We ran BLYP on rhombohedral Sr3Y4O9 in R3, no. 146 (remark: doubtful) and found that its hole mass (harmonic mean over directions) is 1.924 m_e.
When TaNbCo6 in Fm-3m (+3% biaxial strain in the (110) plane, other dimensions held) is calculated with DFT-PBEsol, the density of states within about 0.2 eV of the Fermi level is 1.109 states/eV per atom, the energy relative to the unstrained cell is 38.76 meV/atom and the mean in-plane stress, positive in tension is 16.55 GPa.
When monoclinic RbK2InCl4 in P2/m, no. 10 ((001)-plane biaxial strain: +1.5%) is calculated with HISS, the theoretical smallest direct gap is 4.709 eV.
When Ta3Ru4Al in Cmmm is calculated with DFT-PBEsol, the density of states within about 0.2 eV of the Fermi level is 0.773 states/eV per atom.
When cubic ZrNiCuZn in F-43m, no. 216 is calculated with hybrid DFT (HSE06), the theoretical band gap is 0.0 eV.
When trigonal GaB2P3 in P3m1, no. 156 is calculated with PET-MAD-S 1.6 (machine-learned potential), the formation energy is -0.3 eV per atom.
We ran DFT-PBEsol on monoclinic Na2Al2STeSe2 in C2, no. 5 (remark: without LO-TO splitting) and found that its highest zone-center phonon frequency is 426 cm⁻¹.
We ran hybrid DFT (HSE06) on tetragonal CsNaMg2As2 in P4mm, no. 99 and found that its theoretical smallest direct gap is 1.478 eV.
We ran MACE-MPA-0 (machine-learned potential) on orthorhombic Ti5Pd in Cmmm, no. 65 (+2% [100] uniaxial strain) and found that its volume is 17 Å³ per atom.
When hexagonal TiRuAl in P-62m, no. 189 is calculated with DFT-PBEsol, the density of states within about 0.2 eV of the Fermi level is 0.910 states/eV per atom, the shear modulus (Hill average) is 41.02 GPa, the Young's modulus (Hill average) is 114.2 GPa, the elastic constant C11 is 248.8 GPa, the elastic constant C12 is 186.9 GPa and the elastic constant C13 is 121.3 GPa.
We ran DFT (r2SCAN) on B2NAs in P-4m2 and found that its volume is 10 Å³ per atom.
When YScIn2N4 in P2/m (-1.2% biaxial strain in the (001) plane) is calculated with DFT-PBEsol, the energy relative to the unstrained cell is 4.857 meV/atom and the mean in-plane stress, positive in tension is -4.968 GPa.
We ran hybrid DFT (HSE06) on LaTeBr in P4/nmm and found that its theoretical smallest direct gap is 1.178 eV.
When Ag2MgSnS3Se in Cm is calculated with r²SCAN0, the volume is 24 Å³ per atom.
When orthorhombic Nb4AsP3 in Pmm2, no. 25 (biaxially strained by -4.5% in the (001) plane, cell otherwise fixed) is calculated with DFT-PBEsol, the density of states within about 0.2 eV of the Fermi level is 0.184 states/eV per atom, the energy relative to the unstrained cell is 112.1 meV/atom and the mean in-plane stress, positive in tension is -27.55 GPa.
When Ba2Bi3 in Immm (+1% biaxial strain in the (001) plane) is calculated with DFT (r2SCAN), the lattice constant a is 4.857 Å, the lattice constant b is 8.061 Å, the lattice constant c is 10.21 Å, the density is 7.492 g/cm³, the mean distance to the nearest neighbour is 3.473 Å and the shortest distance from Ba to its first shell of neighbours is 3.691 Å. Experiment gives Ba2Bi3 (Immm) a = 4.819, b = 7.989, c = 9.982 Å (293 K, diffraction, on the paper's own axes).
When cubic Cs2KIrBr6 in Fm-3m, no. 225 is calculated with LAK, the mean electron effective mass is 0.67 electron masses.
When trigonal TlCdAsCl6 in P312, no. 149 (using the TlCdSbCl6 cell parameters) is calculated with DFT-PBEsol (remark: without LO-TO splitting), the highest zone-center phonon frequency is 246 cm⁻¹.
We ran PET-MAD-S 1.6 (machine-learned potential) on orthorhombic FrCs3Pt2H4 in Amm2, no. 38 and found that its volume is 27 Å³ per atom.
We ran DFT-PBEsol on tetragonal WPtHg in P4/nmm, no. 129 (remark: without LO-TO splitting) and found that its highest zone-center phonon frequency is 214 cm⁻¹.
When tetragonal MgHg3Se4 in I-42m, no. 121 is calculated with DFT-PBEsol (remark: doubtful), the lattice thermal conductivity across the c axis at 300 K is 0.840 W/(m K).
We ran MACE-MPA-0 (machine-learned potential) on monoclinic Au3Tl2InO6 in C2/m, no. 12 and found that its bulk modulus is 100 GPa.
When cubic Mg3HgTe4 in P-43m, no. 215 is calculated with DFT (r2SCAN) (remark: doubtful: two programs disagree under PBEsol), the mean lattice thermal conductivity at 300 K is 2.640 W/(m K).
We ran DFT (LDA) on orthorhombic ScSbO4 in Cmmm, no. 65 and found that its volume is 11 Å³ per atom.